{"compound": "TiTa3C2", "space_group": "C2/m", "method": "PBEsol", "formation energy [eV/atom]": -0.66}
{"compound": "Mg2Ag3Cd3", "space_group": "P-6m2", "system": "-0.8% uniaxial strain along [1-100]", "method": "r2SCAN", "mean transverse strain [%]": 0.236}
{"compound": "CdCoF5", "space_group": "Immm", "method": "r2SCAN", "largest spin moment on one atom [μB]": 3.264}
{"compound": "Mg₂AlSbN₄", "space_group": "#31", "system": "under uniaxial strain of +0.75% in the [001] direction", "method": "HSE06", "computed smallest direct gap [eV]": 3.119, "hole mass (harmonic mean over directions) [m_e]": 1.290, "energy relative to the unstrained cell [meV/atom]": 0.434, "uniaxial stress, positive in tension [GPa]": 1.660}
{"compound": "Zr5NbSi4", "space_group": "P4/m", "method": "r2SCAN", "reflectance at 589 nm [%]": 49.83, "refractive index at 589 nm": 3.225, "extinction coefficient at 589 nm": 2.804, "refractive index at 193 nm": 2.204, "extinction coefficient at 193 nm": 2.414}
{"compound": "Li3AsO4", "space_group": "P-43n", "system": "-3% biaxial strain in the (001) plane", "method": "PET-OMAD-S (machine-learned potential)", "energy relative to the unstrained cell [meV/atom]": 8.525, "mean in-plane stress, positive in tension [GPa]": -4.783}
{"compound": "Sr₄Te₃", "space_group": "#166", "system": "under uniaxial strain of -2.4% in the [1-100] direction, other dimensions fixed", "method": "r2SCAN+D3(BJ)-ATM", "energy relative to the unstrained cell [meV/atom]": 3.538, "uniaxial stress, positive in tension [GPa]": -1.179}
{"compound": "Sc₂CrAuC", "space_group": "#65", "system": "120° spiral magnetic order", "method": "LDA", "net magnetic moment [μB/atom]": 0.00}
{"compound": "NbMoCo₈Al₂", "space_group": "#156", "method": "SevenNet-l3i5 (machine-learned potential)", "volume [Å³/atom]": 12.2}
{"compound": "In₄PAsSb₂", "space_group": "#39", "method": "PET-OMAD-S (machine-learned potential)", "bulk modulus [GPa]": 48}
{"compound": "B2 TiRu", "space_group": "Pm-3m", "system": "-1.5% uniaxial strain along [111]", "method": "r2SCAN", "density of states within about 0.2 eV of the Fermi level [states/eV per atom]": 0.223, "mean Fermi velocity [10⁵ m/s]": 7.486, "energy relative to the unstrained cell [meV/atom]": 2.856, "uniaxial stress, positive in tension [GPa]": -3.835}
{"compound": "B₃N₂As", "space_group": "#155", "system": "under biaxial strain of -2.25% in the (0001) plane, other dimensions fixed", "method": "GFN1-xTB (tight binding)", "remark": "doubtful: it relaxed to a cell whose proportions differ from the given one's by over 8%", "computed smallest direct gap [eV]": 1.751}
{"compound": "C6H18BGaO", "space_group": "P21/c", "system": "at 1 GPa", "method": "HSE06+D3", "volume [Å³/atom]": 7.9, "experiment": "C6H18BGaO (P21/c) at ambient pressure: volume = 9.26 Å³/atom (190 K, diffraction)"}
{"compound": "C₃H₁₂AlN", "space_group": "#160", "method": "optB88-vdW", "computed smallest direct gap [eV]": 5.560}
{"compound": "Sc₂Zr₃Co₂", "space_group": "#12", "system": "at a pressure of 4.5 GPa", "method": "r2SCAN", "lattice constant a [Å]": 10.93, "lattice constant b [Å]": 3.281, "lattice constant c [Å]": 8.012, "density [g/cm³]": 6.097, "mean distance to the nearest neighbour [Å]": 2.569, "shortest distance from Zr to its first shell of neighbours [Å]": 2.519}
{"compound": "AuSnCo₆In₄", "space_group": "#156", "method": "r2SCAN", "net magnetic moment [μB/atom]": 0.75}